1. NaAlC [P4/nmm]: AFQMC on cohesion (with the RPA's size correction) AFQMC cohesive energy 3.99 eV atom⁻¹, fraction of the cohesive energy due to electron correlation 38 %
2. NaFeCoAs2 [P4/nmm]: r2SCAN maximum magnetic moment on an individual atom 2.86 μB, magnetization 0.04 T, magnitude of the spin polarization at the Fermi level 25 %, E(lowest non-FM order) − E(FM) -314 meV per magnetic atom
3. CsInSe2 [I-4m2]: r2SCAN+rVV10 enthalpy of formation -1.11 eV atom⁻¹
4. BaMoO3 [P4/mmm]: r2SCAN+U enthalpy of formation -2.64 eV atom⁻¹; vs measured: BaMoO3 (cubic perovskite, Pm-3m): formation enthalpy = -1228 kJ/mol (powder, 298.15 K, oxygen bomb calorimetry)
5. FeAlF6 [Fm-3m]: r2SCAN+U calculated density 3.15 g cm⁻³, signed distance to the hull of all other phases (positive above) 26 meV atom⁻¹
6. trinickel silicide [I4/mmm]: r2SCAN calculated density 8.12 g cm⁻³, crystal binding energy relative to isolated atoms 5.05 eV atom⁻¹, DOS at EF 0.502 per eV per atom; vs measured: Ni3Si (Pm-3m): density = 7.857 g/cm³ (X-ray)
7. RbFePdF6 [R-3m]: r2SCAN+U calculated density 4.33 g cm⁻³, signed distance to the hull of all other phases (positive above) 32 meV atom⁻¹
8. ordered NbTeI0.5Cl2.5 [P2]: r2SCAN+D4 theoretical VBM–CBM gap 0.93 eV
9. Mn2CoGe2 [P-6m2]: r2SCAN atomic volume 14.6 A^3/atom
10. TlAg3O3 [C2/m]: r2SCAN total magnetic moment per atom 0.00 Bohr magnetons per atom
11. B19 AuCd: r2SCAN total magnetic moment per atom 0.00 Bohr magnetons per atom
12. RaBaPo2 [R-3m]: r2SCAN, Reuss's bound at 300 K Reuss bulk modulus KR at room temperature (r2SCAN) 25.2 GPa
13. BiRhSe2S [Pnma]: r2SCAN+rVV10 atomic volume 22.3 A^3/atom
14. Pd2RhSe6 [P-31m]: r2SCAN Se p contribution to the DOS at the Fermi level 74 %
15. NiAs-type titanium arsenide: r2SCAN enthalpy of formation -1.05 eV atom⁻¹
16. Ni2CuSn [Fm-3m]: PBE total magnetic moment per atom 0.00 Bohr magnetons per atom
17. NaAl3P2Se2 [P-4m2]: r2SCANh theoretical smallest direct band-gap energy Eg,dir 2.71 eV, calculated density 2.87 g cm⁻³, signed distance to the hull of all other phases (positive above) 32 meV atom⁻¹
18. Cs2Al2Sb2O7 [P-3m1]: HSE06 theoretical smallest direct band-gap energy Eg,dir 4.66 eV
19. manganese(II) oxide [Amm2], transition: Néel: r2SCAN+U fit to orders Curie-Weiss temperature from energy mapping -855 K; vs measured: MnO (fcc, Fm-3m): Curie-Weiss temperature = -610 K
20. CoThI5Br [C2/m]: r2SCAN+U calculated density 4.50 g cm⁻³, signed distance to the hull of all other phases (positive above) 34 meV atom⁻¹
21. YPdGa [Pnma]: PBE atomic volume 19.9 A^3/atom
22. RuBe2 [P-62m]: r2SCAN enthalpy of formation -0.43 eV atom⁻¹
23. CsAu4Sb2 [Cmmm]: r2SCAN+rVV10 total magnetic moment per atom 0.00 Bohr magnetons per atom
24. lutetium oxyhydroxide [Pmn2_1]: r2SCAN+rVV10 atomic volume 10.7 A^3/atom
25. TiSi [Cmmm]: r2SCAN calculated density 4.39 g cm⁻³, signed distance to the hull of all other phases (positive above) 267 meV atom⁻¹, crystal binding energy relative to isolated atoms 5.20 eV atom⁻¹, DOS at EF 0.52 per eV per atom; vs measured: TiSi (Pnma): density = 4.32 g/cm³ (X-ray)
26. ordered RaZr0.5Ti0.5O3 [Amm2]: PBEsol, Reuss's bound at 300 K BR (300 K, PBEsol) 124.9 GPa
27. hexagonal lanthanum oxysulfide [P-3m1]: r2SCAN+rVV10 calculated density 5.78 g cm⁻³, signed distance to the hull of all other phases (positive above) -117 meV atom⁻¹, crystal binding energy relative to isolated atoms 6.95 eV atom⁻¹; vs measured: density = 5.77 g/cm³
28. LiCaAgC4 [Cm]: HSE06 theoretical smallest direct band-gap energy Eg,dir 3.30 eV
29. Y6FeSb2 [P-62m]: PBE calculated density 5.65 g cm⁻³, signed distance to the hull of all other phases (positive above) 9 meV atom⁻¹, crystal binding energy relative to isolated atoms 4.51 eV atom⁻¹, DOS at EF 0.88 per eV per atom
30. FeCrF6 [Imma]: r2SCAN+U maximum magnetic moment on an individual atom 4.09 μB, magnetization 0.00 T, E(lowest non-FM order) − E(FM) -31.5 meV per magnetic atom
31. P4N3Cl11 [R3]: r2SCAN+D4 enthalpy of formation -0.77 eV atom⁻¹
32. Ba2SbCl3 [Pnma]: HSEsol enthalpy of formation -2.23 eV atom⁻¹